{"formula": "B₄Ge", "sg": "R-3m, no. 166", "xc": "MACE-MPA-0 (machine-learned potential)", "remark": "without LO-TO splitting", "highest zone-center phonon frequency [cm-1]": 776}
{"formula": "ordered NbS₁.₅Se₀.₅", "sg": "P3m1, no. 156", "xc": "PBE+D3(BJ)", "lowest optical phonon at the zone centre (negative if imaginary) [cm⁻¹]": 11.28}
{"formula": "Sr₂CaRu₃O₉", "sg": "P4/mmm, no. 123", "xc": "AM05", "net magnetic moment [μB/atom]": 0.34}
{"formula": "zinc blende Si₀.₅Ge₀.₅", "xc": "PBE", "remark": "doubtful: it includes the strain energy of another functional's geometry", "energy relative to the I-4m2 structure [meV/atom]": 6.54}
{"formula": "ordered GeS₀.₅Se₀.₅", "case": "sheet", "xc": "LDA", "ionization energy [eV]": 4.48}
{"formula": "FeSeO4", "sg": "Cmcm", "xc": "MACE-MPA-0 (machine-learned potential)", "remark": "not the ground state; doubtful: it relaxed to a cell whose proportions differ from the given one's by over 8%", "volume [Å³/atom]": 12.8}
{"formula": "AuCuSnBi", "sg": "P2/m, no. 10", "case": "-0.8% uniaxial strain parallel to [010]", "xc": "PBE", "density of states within about 0.2 eV of the Fermi level [states/eV per atom]": 0.407, "energy relative to the unstrained cell [meV/atom]": 0.301}
{"formula": "Cr4MnFeB4", "sg": "P4/m", "case": "-0.75% uniaxial strain along [001]", "xc": "PBEsol", "net magnetic moment [μB/atom]": 0.30}
{"formula": "Sr2MnFeO6", "sg": "P4/mmm", "case": "+1.5% shear strain between [110] and [001]", "xc": "PBE", "density of states within about 0.2 eV of the Fermi level [states/eV per atom]": 0.150, "spin polarisation near the Fermi level [%]": 18.29, "largest spin moment on one atom [μB]": 3.421}
{"formula": "Pb2Ge5Si5", "sg": "P3m1", "case": "+1.6% biaxial strain in the (0001) plane, other dimensions held", "xc": "PBEsol", "computed band gap [eV]": 0.00}
{"formula": "SrTiO₃", "sg": "P6₃/mmc, no. 194", "observed": "SrTiO3 (Pm-3m): volume = 11.91 Å³/atom (diffraction)", "xc": "rigid-ion Morse (force field)", "volume [Å³/atom]": 12.6}
{"formula": "Nb2VRh9", "sg": "P63/mmc", "xc": "PBE", "largest spin moment on one atom [μB]": 0.000}
{"formula": "Heusler Co2MnSb", "sg": "Fm-3m", "xc": "PBEsol", "mean Fermi velocity [10⁵ m/s]": 4.309, "largest spin moment on one atom [μB]": 3.352}
{"formula": "ZrSnO4", "sg": "P-4m2", "xc": "PBE", "lowest optical phonon at the zone centre (negative if imaginary) [cm⁻¹]": 45.66}
{"formula": "ScGeSbTe₄", "sg": "F222, no. 22", "xc": "revPBE", "volume [Å³/atom]": 32.4}
{"formula": "GeSi7", "sg": "Pm", "case": "-2.4% uniaxial strain along [001]", "xc": "PBEsol", "computed band gap [eV]": 0.00}
{"formula": "CdSnO3", "sg": "C2/m", "case": "+2.4% biaxial strain in the (100) plane", "observed": "unstrained CdSnO3 (perovskite): band gap = 3.0 eV", "xc": "PBEsol", "computed band gap [eV]": 0.77}
{"formula": "TaNb₂VO₁₀", "sg": "Pm, no. 6", "case": "+2% uniaxial strain parallel to [010]", "xc": "MS2", "computed band gap [eV]": 1.70}
{"formula": "Ca₂TiCrO₆", "sg": "P4/mmm, no. 123", "xc": "PBEsol", "formation energy [eV/atom]": -2.85}
{"formula": "WMoC", "sg": "I-4m2", "case": "+0.8% uniaxial strain along [110]", "xc": "SevenNet-l3i5 (machine-learned potential)", "energy relative to the unstrained cell [meV/atom]": 0.486, "uniaxial stress, positive in tension [GPa]": 1.495}
{"formula": "MoW₂N₃", "sg": "I4/mmm, no. 139", "xc": "MACE-MPA-0 (machine-learned potential)", "formation energy [eV/atom]": -0.14}
{"formula": "Cd2InGa3O8", "sg": "R-3m", "xc": "PBE", "remark": "doubtful", "hole mass (harmonic mean over directions) [m_e]": 2.587}
{"formula": "La₂Mg₁₇", "sg": "R-3m, no. 166", "xc": "optB88-vdW", "density of states within about 0.4 eV of the Fermi level [states/eV per atom]": 0.493}
{"formula": "B1 MgO", "observed": "band gap = 7.8 eV", "xc": "GW (G₀W₀@PBE)", "computed smallest direct gap [eV]": 6.842}